{"formula": "PtPdAuCd", "sg": "No. 10", "case": "ε_biax = +1.5% in the (001) plane", "xc": "PET-OMat-S (machine-learned potential)", "cell volume per atom [Å^3/atom]": 17.3}
{"formula": "antimony selenide iodide", "sg": "No. 62", "case": "uniaxial [100] strain of +1%", "experiment": "unstrained SbSeI (Pnma): volume 31.15 Å³/atom (diffraction)", "xc": "PET-OMAD-S+D3(BJ) (machine-learned potential)", "cell volume per atom [Å^3/atom]": 28.2}
{"formula": "LaPdGa2", "sg": "Cmmm", "xc": "PBE", "cell volume per atom [Å^3/atom]": 21.7}
{"formula": "Cs2Zn3N2Se", "sg": "No. 191", "xc": "LDA", "cell volume per atom [Å^3/atom]": 27.3}
{"formula": "La2CoTiO6", "sg": "No. 225", "xc": "PBE", "remark": "not the ground state", "cell volume per atom [Å^3/atom]": 12.2}
{"formula": "gamma-copper monobromide", "case": "uniaxial [111] strain of -1%", "experiment": "unstrained CuBr (F-43m): volume 23.03 Å³/atom (diffraction)", "xc": "optB86b-vdW", "cell volume per atom [Å^3/atom]": 22.6}
{"formula": "silicon(IV) oxide", "sg": "No. 139", "case": "uniaxial [100] strain of -2%", "experiment": "unstrained SiO2 (P3221): volume 13.03 Å³/atom (diffraction)", "xc": "Vashishta (force field)", "cell volume per atom [Å^3/atom]": 17.3}
{"formula": "LaCrGe3", "sg": "No. 194", "case": "uniaxial [11-20] strain of -3%", "experiment": "unstrained LaCrGe3 (P63/mmc): volume 19.20 Å³/atom (295 K, diffraction)", "xc": "PBE", "cell volume per atom [Å^3/atom]": 18.9}
{"formula": "Y2LuScO6", "sg": "P-6m2", "xc": "LDA", "cell volume per atom [Å^3/atom]": 13.4}
{"formula": "PrMn2ZnP3", "sg": "Cmcm", "xc": "PBE", "cell volume per atom [Å^3/atom]": 19.8}
{"formula": "Cd2Sb2O7", "sg": "Fd-3m", "xc": "PET-OMat-S+D3(BJ) (machine-learned potential)", "cell volume per atom [Å^3/atom]": 12.7}
{"formula": "PdCrO2", "sg": "No. 12", "case": "ε_biax = +1.5% in the (001) plane", "xc": "PBE", "cell volume per atom [Å^3/atom]": 11.6}
{"formula": "In5P3As2", "sg": "R3m", "xc": "LDA", "cell volume per atom [Å^3/atom]": 25.7}
{"formula": "In3Ga2Sb3As2", "sg": "No. 44", "xc": "LDA", "cell volume per atom [Å^3/atom]": 28.8}
{"formula": "W2MoGe3Si3", "sg": "No. 8", "case": "uniaxial [001] strain of -1.5%", "xc": "PBE", "cell volume per atom [Å^3/atom]": 14.4}
{"formula": "Mg2CoZn2O5", "sg": "R-3m", "xc": "PBE+U", "cell volume per atom [Å^3/atom]": 9.9}